{"compound": "N2 Ta1 W1", "space_group": "Cmc2_1, no. 36", "method": "PBEsol", "energy of formation [eV per atom]": -0.84}
{"compound": "V2Au", "space_group": "C2/m", "method": "HSE06", "elastic Debye temperature [K]": 334.3}
{"compound": "Ag3 K3 Sb2", "space_group": "R-3m, no. 166", "method": "r²SCAN", "volume [Å³ per atom]": 31.1}
{"compound": "Cu2 Mg1 S3 Se1 Si1", "space_group": "Cm, no. 8", "method": "PBEsol+U", "calculated smallest direct gap [eV]": 2.021}
{"compound": "Be3ZnSe3Te", "space_group": "Pm", "method": "HSE06", "volume [Å³ per atom]": 19.8}
{"compound": "InAlP2", "space_group": "C2/m", "method": "WC", "density of states within about 0.4 eV of the Fermi level [states/eV per atom]": 0.430}
{"compound": "Ge1 Sb2 Te4", "space_group": "R3m, no. 160", "system": "uniaxial strain ∥ [11-20]: +1%", "method": "rVV10", "mean transverse strain [%]": -0.283}
{"compound": "P2 Pb1 Zn1", "space_group": "I-42d, no. 122", "system": "under biaxial strain of +2% in the (001) plane", "method": "PBEsol", "energy relative to the unstrained cell [meV/atom]": 5.106, "mean in-plane stress, positive in tension [GPa]": 1.714}
{"compound": "As1 B4 In1 P1 Sb3", "space_group": "P1, no. 1", "method": "r²SCAN", "hole mass (harmonic mean over directions) [m_e]": 0.209, "highest zone-centre vibration of the computed cell [cm⁻¹]": 640.5, "energy of mixing from InB4PSb4 and InB4PAs4 in the I-4 structure [meV/atom]": 18.73}
{"compound": "Cl1 K1", "method": "WC", "mean electron mass [electron masses]": 0.44, "observed": "electron mass 0.922 m_e (polaron mass, low temperature, cyclotron resonance)"}
{"compound": "Al4 Cu1 Pt1 Rh2", "space_group": "R-3m, no. 166", "method": "HISS", "bulk modulus [GPa]": 197}
{"compound": "Ag2 Hg1 S4 Sn1", "space_group": "I-42m, no. 121", "method": "r²SCAN", "volume [Å³ per atom]": 24.7}
{"compound": "Ta1 Ti2 W3", "space_group": "Amm2, no. 38", "method": "HSE06", "bulk modulus [GPa]": 221}
{"compound": "Y4LaAl5", "space_group": "P4/mmm", "system": "on the lattice of Y4ScAl5", "method": "AM05", "density of states within about 0.2 eV of the Fermi level [states/eV per atom]": 0.336}
{"compound": "Hf2SiGe", "space_group": "Pmn21", "method": "WC", "density of states within about 0.4 eV of the Fermi level [states/eV per atom]": 0.258}
{"compound": "Ba1 F4 Mg1", "space_group": "Cmcm, no. 63", "method": "r²SCAN", "remark": "without LO-TO splitting", "top optical phonon [cm⁻¹]": 559}
{"compound": "I4 In2 Sr1", "space_group": "C2/m, no. 12", "system": "under biaxial strain of -2.4% in the (010) plane", "method": "rev-vdW-DF2", "volume [Å³ per atom]": 40.9}
{"compound": "NaLi3Cl3Br", "space_group": "Pm-3m", "method": "PBEsol", "bulk modulus [GPa]": 31}
{"compound": "Co", "space_group": "Pm-3n, no. 223", "method": "HSE12", "net moment [μB per atom]": 2.02, "observed": "Co (P63/mmc): saturation moment per atom 1.716 μB (extrapolated to 0 K)"}
{"compound": "Ag1 Co2 Mn1 N1", "space_group": "P4/mmm, no. 123", "method": "LDA", "remark": "doubtful", "energy of formation [eV per atom]": -0.12}
{"compound": "SrCu2Al3", "space_group": "P6/mmm", "system": "on the lattice of SrAg2Al3", "method": "r²SCAN", "resistivity at 300 K [μΩ cm]": 15.6}
{"compound": "Cl6 Rb2 Sn1", "space_group": "P-3m1, no. 164", "method": "r²SCAN", "remark": "without LO-TO splitting", "top optical phonon [cm⁻¹]": 306, "observed": "Cl6 Rb2 Sn1 (Fm-3m): highest zone-centre phonon 318.2 cm⁻¹ (single crystal, 295 K, Raman)"}
{"compound": "Ga1 Mg3 N1", "space_group": "Pm-3m, no. 221", "method": "LDA", "lowest optical phonon at the zone centre (negative if imaginary) [cm⁻¹]": 159.9}
{"compound": "Co3Si", "space_group": "P63/mmc", "system": "+2.4% uniaxial strain along [0001]", "method": "LDA", "density of states within about 0.2 eV of the Fermi level [states/eV per atom]": 1.117, "energy relative to the unstrained cell [meV/atom]": 8.026, "uniaxial stress, positive in tension [GPa]": 10.23}
{"compound": "CdZnSSe", "space_group": "P3m1", "system": "-2.4% biaxial strain in the (0001) plane", "method": "PBEsol", "remark": "without LO-TO splitting", "top optical phonon [cm⁻¹]": 338}
{"compound": "Ca1 S3 Sr1 Zn1", "space_group": "C2/c, no. 15", "method": "PBEsol", "volume [Å³ per atom]": 21.7}
{"compound": "Ag1 Pd6 Pt2", "space_group": "Immm, no. 71", "method": "HSE12s", "calculated band gap [eV]": 0.00}
{"compound": "Co1 H6 Lu1", "space_group": "R-3m, no. 166", "method": "PBEsol", "calculated smallest direct gap [eV]": 1.823}
{"compound": "Ta", "space_group": "Pm-3n, no. 223", "method": "r²SCAN", "density of states within about 0.2 eV of the Fermi level [states/eV per atom]": 0.769, "shear modulus (Hill average) [GPa]": 69.22, "Young's modulus (Hill average) [GPa]": 186.7, "elastic constant C11 [GPa]": 316.5, "elastic constant C12 [GPa]": 150.8, "elastic constant C44 [GPa]": 61.35, "observed": "Ta (Im-3m): shear modulus 68.7 GPa (single crystal, resonant ultrasound spectroscopy), Young's modulus 186 GPa (wire)"}
{"compound": "Al2 Ir1 Pt1", "space_group": "Cmmm, no. 65", "method": "MACE-MPA-0 (machine-learned potential)", "remark": "without LO-TO splitting", "top optical phonon [cm⁻¹]": 310}
{"compound": "Hg1 P1 Sb1", "space_group": "P3m1, no. 156", "method": "optB88-vdW", "lowest optical phonon at the zone centre (negative if imaginary) [cm⁻¹]": 22.07}
{"compound": "ordered Hf2Ge0.5Si0.5", "space_group": "I422, no. 97", "method": "PBEsol", "volume [Å³ per atom]": 18.5}